1. ordered CdS₀.₅Se₀.₅ in P3m1: PBEsol G_VRH 16.55 GPa, VRH-averaged elastic modulus E 45.28 GPa, c11 80.72 GPa, c12 48.89 GPa, c13 41.11 GPa
2. TaNbC2 in R-3m: PBEsol (remark: without LO-TO splitting) ω_max(Γ) 672 cm^-1
3. In₂AgZn in Fm3̄m, on the lattice of Mg2AgZn: r2SCAN electronic density of states near the Fermi level (within about 0.2 eV) 0.411 states/eV per atom, Fermi-surface average of vF 13.62 10⁵ m/s, c11 100.7 GPa, c12 143.3 GPa, c44 3.03 GPa
4. CoNi₃Si₈ in Cmmm, +3% uniaxial strain along [010]: PET-MAD-S 1.6 (machine-learned potential) volume 13 Å^3/atom
5. W₃Al in Immm: r2SCAN+rVV10 volume 16 Å^3/atom
6. ordered Si₀.₅Ge₀.₅ in Pmma, +1.2% biaxial strain in the (100) plane: PBE (remark: without LO-TO splitting) ω_max(Γ) 461 cm^-1 [experiment: Si0.5Ge0.5 (diamond-type random alloy, Fd-3m): highest zone-centre phonon = 490 cm⁻¹ (film, 300 K, Raman scattering)]
7. BaMn₂Bi₂ in I4/mmm: PBE (remark: not the ground state) electronic density of states near the Fermi level (within about 0.2 eV) 0.927 states/eV per atom, DOS spin polarization near EF -45.23 %, largest atomic spin magnetic moment 3.555 μ_B [experiment: ordered moment = 3.83 μB (ThCr2Si2-type, single crystal, for Mn, 4 K, single-crystal neutron diffraction)]
8. Ta4Ru2C3N3 in P-62m, +1.5% biaxial strain in the (10-10) plane: PBE energy relative to the unstrained structure 9.926 meV atom⁻¹, average of the two in-plane principal stresses (tension taken as positive) 9.352 GPa
9. B1 RbCl: PET-OMat-S (machine-learned potential) volume 38 Å^3/atom [experiment: volume = 35.63 Å³/atom (diffraction)]
10. Sn₃GeSi₂N₈ in C2, +1.6% uniaxial strain along [010]: PBE calculated band-gap energy 0.8 eV
11. ordered MoSe₁.₇₅Te₀.₂₅ in Pm, +4.5% biaxial strain in the (001) plane, other dimensions held: SevenNet-0+D3(BJ) (machine-learned potential) energy relative to the unstrained structure 51.57 meV atom⁻¹, average of the two in-plane principal stresses (tension taken as positive) 8.055 GPa
12. SiH in P-3m1, -2% biaxial strain in the (0001) plane: GW (G0W0@PBE) calculated band-gap energy 3.0 eV
13. NbNiAl₂ in I4̄m2, +3% biaxial strain in the (001) plane: PBE frequency of the lowest Γ-point optical mode (negative values denote imaginary frequencies) 117.7 cm^-1
14. K₂TaBiO₆ in Fm3̄m: PBEsol (remark: without LO-TO splitting) ω_max(Γ) 823 cm^-1
15. K₃TaO₈ in I4̄2m: r2SCAN volume 15 Å^3/atom
16. ordered Sn₀.₅Ge₀.₅ in P2/c: r2SCAN a 3.083 angstrom, length of lattice vector b 7.832 angstrom, c-axis lattice parameter 4.126 angstrom, density ρ 6.856 g cm⁻³, mean NN distance 2.742 angstrom, lattice angle β of the conventional cell 111.5 degrees
17. Pb3AsPO8 in R3m, at 2 GPa: LDA electron band mass 0.58 m₀
18. Cu₂TaCo₃ in Cm: WC (remark: doubtful: it includes the strain energy of another functional's geometry) E_form 0.1 eV/atom
19. CdMnTe₂ in Cm: PBEsol shortest Mn–neighbor distance in the first coordination shell 2.673 angstrom, distance from manganese to the furthest atom in its first coordination sphere 2.706 angstrom
20. MnCo3 in P4/mmm: PET-OMat-S (machine-learned potential) frequency of the lowest Γ-point optical mode (negative values denote imaginary frequencies) 190.3 cm^-1
21. half-Heusler TiCoAs in F-43m, at 5 GPa: r2SCAN+rVV10 (remark: without LO-TO splitting) ω_max(Γ) 310 cm^-1
22. Mg₂TiGeO₆ in R3, -0.8% uniaxial strain along [0001]: LDA electron band mass 1.28 m₀
23. CsTlGe₂Cl₆ in P4/mmm: r2SCAN (remark: doubtful: it includes the strain energy of another functional's geometry) E_form -1.2 eV/atom
24. KI in P6₃/mmc, at 3 GPa: MACE-MPA-0 (machine-learned potential) volume 38 Å^3/atom [experiment: KI (Fm-3m) at ambient pressure: volume = 43.78 Å³/atom (diffraction)]